Computed values

When LiBSe2 (I-42d) (-1.5% uniaxial strain along [001]) is calculated with MACE-MPA-0 (machine-learned potential), the V/N is 18.1 Å³ per atom. We ran LDA on hexagonal tungsten(VI) oxide (P6/mmm) and found that its V/N is 14.7 Å³ per atom. Experimentally, WO3 (P6/mmm) has a volume of 14.99 Å³/atom (diffraction).